compound, space group, system, method, remark, result, measured
O₆PbSnSr₂, P2₁/c, under an applied pressure of 8 GPa, HSE06, -, calculated band gap 2.78 eV, -
CuSn, P6/mmm, -, PBEsol, without LO-TO splitting, top optical phonon 200 cm-1, -
Cr2Ni, Fmmm, -, HSE06, -, density of states within about 0.2 eV of the Fermi level 0.575 states/eV per atom; mean Fermi velocity 4.687 10⁵ m/s, -
CaYCdAg, F-43m, -, HSE06, -, lowest optical phonon at the zone centre (negative if imaginary) 61.18 cm⁻¹, -
Ge₄SSe₂Te, C2/m, -, HSE06, -, energy of formation -0.09 eV/atom, -
Ni₆SbTa, Cmmm, -, HSE06, -, energy of formation -0.21 eV/atom, -
BrCl₂Li₃, Imm2, -, HISS, -, calculated band gap 7.01 eV, -
HfTa2Nb3C6, P4mm, -, PBEsol, -, bulk modulus 315 GPa, -
AuCa₂, Cmce, "ε = +1% along [100], all other strain components zero", PET-OMat-S (machine-learned potential), without LO-TO splitting, top optical phonon 166 cm-1, -
kesterite-type Cu₂GeNiS₄, -, -, PBEsol, -, energy of formation -0.37 eV/atom, -
AsB₄PSb₂, R3m, -, r2SCAN, -, hole mass (harmonic mean over directions) 0.230 m_e, -
Heusler Co₂GeMn, -, -, LDA, -, calculated band gap 0.00 eV, "band gap = 0 eV (L21 Heusler, metallic, no gap)"
Ca3HfZr2Bi6, C2/m, -, r2SCAN, -, density of states within about 0.4 eV of the Fermi level 0.256 states/eV per atom; highest zone-centre vibration of the computed cell 179.8 cm⁻¹; energy of mixing from CaZrBi2 and CaHfBi2 in the R-3m structure -0.015 meV/atom, -
Rb2LaYO4, P2/m, -, PBEsol, -, volume 18.0 Å³/atom, -
cinnabar HgTe, -, +2% equibiaxial strain in (11-20), PBEsol, -, volume 30.5 Å³/atom, unstrained HgTe (F-43m): volume = 33.85 Å³/atom (diffraction)
In₃P₃S₃Tl₂, Pm, -, PBEsol, -, volume 26.9 Å³/atom, -
Al₅Cu₂Ru₃, P4/mmm, -, r2SCAN, -, phonon-limited resistivity at 300 K 12.0 μΩ cm, -
ordered Zn₀.₅Hg₀.₅S, Pmn2₁, "+1.5% (001) biaxial strain, out-of-plane dimension fixed", mTASK, -, calculated smallest direct gap 1.715 eV, -
Mg₂PbSnTe₄, Pmm2, -, HSE06, -, calculated band gap 0.73 eV, -
Ag₃CaGa₂, Cmmm, "+2% (001) biaxial strain, out-of-plane dimension fixed", PBEsol, doubtful, energy relative to the unstrained cell 7.717 meV/atom, -
Co₆Ga₃NbTa₂, Immm, -, HSE03, -, density of states within about 0.4 eV of the Fermi level 0.290 states/eV per atom; spin polarisation near the Fermi level 0.51 %; largest spin moment on one atom 1.377 μB, -
Ni₃RuY₂, R-3m, -, PBEsol, -, energy of formation -0.38 eV/atom, -
Bi₂PdPt₂, R-3m, -, MS1, -, density of states within about 0.2 eV of the Fermi level 0.409 states/eV per atom, -
Al₂GeN₄Zn, Pm, -, PET-MAD-S 1.6 (machine-learned potential), -, energy of formation -0.97 eV/atom, -